First-principles data

Within PET-OMat-S (machine-learned potential), Fe1 Rh7 [I4/mmm] is found to have a C44 of 189.7 GPa, a ν_VRH of 0.200, a longitudinal acoustic velocity (polycrystalline average) of 5.798 km/s, a vt (polycrystal) of 3.550 km/s and a Debye temperature from elastic wave velocities of 488.4 K. Within N12, Fe1 In1 Ru1 Ta1 [F-43m] (constrained to the TaRuFeAl lattice) is found to have a C44 of 154.3 GPa, a highest spin moment of any atom of 0.000 μB, a ν_VRH of 0.315, a longitudinal acoustic velocity (polycrystalline average) of 6.205 km/s, a vt (polycrystal) of 3.226 km/s and a Debye temperature from elastic wave velocities of 451.7 K. Within PET-OMat-S (machine-learned potential), Fe5 Mn1 Tl4 [P4/mmm] (remark: doubtful: it relaxed to a cell whose proportions differ from the given one's by over 8%) is found to have a C44 of 21.79 GPa, a ν_VRH of 0.366, a longitudinal acoustic velocity (polycrystalline average) of 2.849 km/s, a vt (polycrystal) of 1.310 km/s and a Debye temperature from elastic wave velocities of 171.2 K. C6 Hf1 Si2 Zr3 [P3m1] was studied in PET-MAD-S 1.6 (machine-learned potential), where its C44 equals 50.69 GPa, its ν_VRH equals 0.317, its longitudinal acoustic velocity (polycrystalline average) equals 6.618 km/s, its vt (polycrystal) equals 3.424 km/s and its Debye temperature from elastic wave velocities equals 469.5 K. Within PET-MAD-S 1.6 (machine-learned potential), Al5 As3 In2 P4 [R3m] is found to have a C44 of 33.29 GPa, a ν_VRH of 0.272, a Vickers hardness HV from an empirical formula of 5.680 GPa, a longitudinal acoustic velocity (polycrystalline average) of 5.715 km/s, a vt (polycrystal) of 3.196 km/s and a Debye temperature from elastic wave velocities of 372.6 K. Within MACE-MPA-0 (machine-learned potential), Co2 Cu3 Ta3 [P-62m] is found to have a C44 of 72.63 GPa, a ν_VRH of 0.333, a longitudinal acoustic velocity (polycrystalline average) of 4.490 km/s, a vt (polycrystal) of 2.248 km/s and a Debye temperature from elastic wave velocities of 308.9 K. MgPd4Cu4 [I4/mmm] was studied in PET-OMat-S (machine-learned potential), where its C44 equals 74.11 GPa, its ν_VRH equals 0.336, its longitudinal acoustic velocity (polycrystalline average) equals 4.602 km/s, its vt (polycrystal) equals 2.287 km/s and its Debye temperature from elastic wave velocities equals 317.5 K. Within PET-OMAD-S (machine-learned potential), P1 Rh6 Sn3 Sr1 [P-6m2] is found to have a C44 of 83.02 GPa, a ν_VRH of 0.316, a longitudinal acoustic velocity (polycrystalline average) of 4.962 km/s, a vt (polycrystal) of 2.574 km/s and a Debye temperature from elastic wave velocities of 333.4 K. Within MACE-MPA-0 (machine-learned potential), Hf1 Mn1 Sb1 [P4/nmm] is found to have a C44 of 2.19 GPa and a ν_VRH of 0.401. Within PET-OMat-S (machine-learned potential), Cd2 Ge1 N4 Si1 [I-42m] is found to have a C44 of 83.57 GPa, a ν_VRH of 0.292, a longitudinal acoustic velocity (polycrystalline average) of 6.379 km/s, a vt (polycrystal) of 3.457 km/s and a Debye temperature from elastic wave velocities of 491.1 K. Bi1 Cu1 O2 [P6_3/mmc] was studied in MACE-MPA-0 (machine-learned potential), where its C44 equals 14.87 GPa and its ν_VRH equals 0.380. C4 Hf1 Si2 Zr1 [P3m1] was studied in PET-OMat-S (machine-learned potential), where its C44 equals 3.90 GPa and its ν_VRH equals 0.398. Cu2 Ge3 [P6_3/mmc] was studied in PET-OMAD-S (machine-learned potential), where its C44 equals 26.20 GPa, its ν_VRH equals 0.361, its longitudinal acoustic velocity (polycrystalline average) equals 4.418 km/s, its vt (polycrystal) equals 2.062 km/s and its Debye temperature from elastic wave velocities equals 274.7 K. Within SevenNet-l3i5 (machine-learned potential), Ag6 Ca1 Sn2 [P4/mmm] (remark: doubtful: it relaxed to a cell whose proportions differ from the given one's by over 8%) is found to have a C44 of 18.82 GPa, a ν_VRH of 0.389, a longitudinal acoustic velocity (polycrystalline average) of 3.173 km/s, a vt (polycrystal) of 1.351 km/s and a Debye temperature from elastic wave velocities of 162.5 K. Co1 Rh5 [P4/mmm] was studied in MACE-MPA-0 (machine-learned potential), where its C44 equals 172.0 GPa, its ν_VRH equals 0.279, its longitudinal acoustic velocity (polycrystalline average) equals 6.245 km/s, its vt (polycrystal) equals 3.458 km/s and its Debye temperature from elastic wave velocities equals 478.4 K. Within SevenNet-l3i5 (machine-learned potential), RbLi2SbCl6 [R-3] is found to have a C44 of 4.60 GPa, a ν_VRH of 0.294, a longitudinal acoustic velocity (polycrystalline average) of 3.051 km/s, a vt (polycrystal) of 1.647 km/s and a Debye temperature from elastic wave velocities of 175.5 K. Within MACE-MPA-0 (machine-learned potential), Al5 Co1 Ru4 [P4/mmm] is found to have a C44 of 117.0 GPa, a ν_VRH of 0.241, a longitudinal acoustic velocity (polycrystalline average) of 6.801 km/s, a vt (polycrystal) of 3.972 km/s and a Debye temperature from elastic wave velocities of 554.3 K. Within BEEF-vdW, Li2Cd2PSb [R3m] is found to have a C44 of 21.86 GPa, a ν_VRH of 0.271, a longitudinal acoustic velocity (polycrystalline average) of 3.888 km/s, a vt (polycrystal) of 2.180 km/s and a Debye temperature from elastic wave velocities of 255.2 K. Mo4AlGeC2 [P-6m2] (on the lattice of Nb4AlGeC2) was studied in PET-OMat-S (machine-learned potential), where its C44 equals 59.04 GPa, its ν_VRH equals 0.295, its longitudinal acoustic velocity (polycrystalline average) equals 5.023 km/s, its vt (polycrystal) equals 2.711 km/s and its Debye temperature from elastic wave velocities equals 367.6 K. C2 Fe1 Lu1 [P4/nmm] was studied in PET-OMat-S (machine-learned potential), where its C44 equals 66.32 GPa, its ν_VRH equals 0.283, its longitudinal acoustic velocity (polycrystalline average) equals 5.744 km/s, its vt (polycrystal) equals 3.158 km/s and its Debye temperature from elastic wave velocities equals 472.9 K. Within PET-OMat-S (machine-learned potential), Ni2 Rh1 Ru7 [P3m1] is found to have a C44 of 111.6 GPa, a ν_VRH of 0.284, a longitudinal acoustic velocity (polycrystalline average) of 6.205 km/s, a vt (polycrystal) of 3.410 km/s and a Debye temperature from elastic wave velocities of 477.6 K. Within MACE-MPA-0 (machine-learned potential), Ru3Rh2Co2 [R-3m] is found to have a C44 of 121.7 GPa, a ν_VRH of 0.264, a longitudinal acoustic velocity (polycrystalline average) of 6.338 km/s, a vt (polycrystal) of 3.590 km/s and a Debye temperature from elastic wave velocities of 501.2 K. Pd1 Si1 Y1 [P6_3/mmc] was studied in PET-OMat-S (machine-learned potential), where its C44 equals 41.66 GPa, its ν_VRH equals 0.342, its longitudinal acoustic velocity (polycrystalline average) equals 4.594 km/s, its vt (polycrystal) equals 2.249 km/s and its Debye temperature from elastic wave velocities equals 277.9 K. Measurements on ZrPd2In (Fm-3m) find a Debye temperature of 236 K (Heusler, ceramic, calorimetric, specific heat). ZrPd2In [Fm-3m] was studied in WC, where its C44 equals 66.63 GPa, its ν_VRH equals 0.378, its longitudinal acoustic velocity (polycrystalline average) equals 4.623 km/s, its vt (polycrystal) equals 2.045 km/s and its Debye temperature from elastic wave velocities equals 264.1 K. Ag1 Hg1 Rb1 S2 [I-4m2] was studied in PET-OMAD-S (machine-learned potential), where its C44 equals 7.50 GPa, its ν_VRH equals 0.327, its longitudinal acoustic velocity (polycrystalline average) equals 2.660 km/s, its vt (polycrystal) equals 1.349 km/s and its Debye temperature from elastic wave velocities equals 155.7 K. Within MACE-MPA-0 (machine-learned potential), Ni4Cu3Zn [I4/mmm] is found to have a C44 of 116.8 GPa, a ν_VRH of 0.388, a longitudinal acoustic velocity (polycrystalline average) of 4.813 km/s, a vt (polycrystal) of 2.059 km/s and a Debye temperature from elastic wave velocities of 306.0 K. Within PET-OMat-S (machine-learned potential), Co2 Ge1 La1 Sb1 [P4/nmm] is found to have a C44 of 50.66 GPa, a ν_VRH of 0.323, a longitudinal acoustic velocity (polycrystalline average) of 4.471 km/s, a vt (polycrystal) of 2.288 km/s and a Debye temperature from elastic wave velocities of 287.9 K. Within MACE-MPA-0 (machine-learned potential), Co2 Ga4 Ni1 Y1 [R-3m] is found to have a C44 of 53.18 GPa, a ν_VRH of 0.283, a longitudinal acoustic velocity (polycrystalline average) of 4.857 km/s, a vt (polycrystal) of 2.672 km/s and a Debye temperature from elastic wave velocities of 357.7 K. Within PET-OMAD-S (machine-learned potential), Ga3 La3 Pd2 Rh1 [P-62m] is found to have a C44 of 26.72 GPa, a ν_VRH of 0.360, a longitudinal acoustic velocity (polycrystalline average) of 3.724 km/s, a vt (polycrystal) of 1.743 km/s and a Debye temperature from elastic wave velocities of 212.8 K. Within PET-OMat-S (machine-learned potential), YPd5Al4 [P4/mmm] is found to have a C44 of 57.02 GPa, a ν_VRH of 0.348, a longitudinal acoustic velocity (polycrystalline average) of 4.919 km/s, a vt (polycrystal) of 2.375 km/s and a Debye temperature from elastic wave velocities of 316.5 K. Within PET-OMat-S (machine-learned potential), Co6 Pd1 Sn4 [P3m1] is found to have a C44 of 32.58 GPa, a ν_VRH of 0.371, a longitudinal acoustic velocity (polycrystalline average) of 3.987 km/s, a vt (polycrystal) of 1.805 km/s and a Debye temperature from elastic wave velocities of 243.2 K. In2 Ir4 Mo1 W1 [P4/mmm] was studied in PET-OMat-S (machine-learned potential), where its C44 equals 74.99 GPa, its ν_VRH equals 0.328, its longitudinal acoustic velocity (polycrystalline average) equals 4.584 km/s, its vt (polycrystal) equals 2.318 km/s and its Debye temperature from elastic wave velocities equals 306.1 K.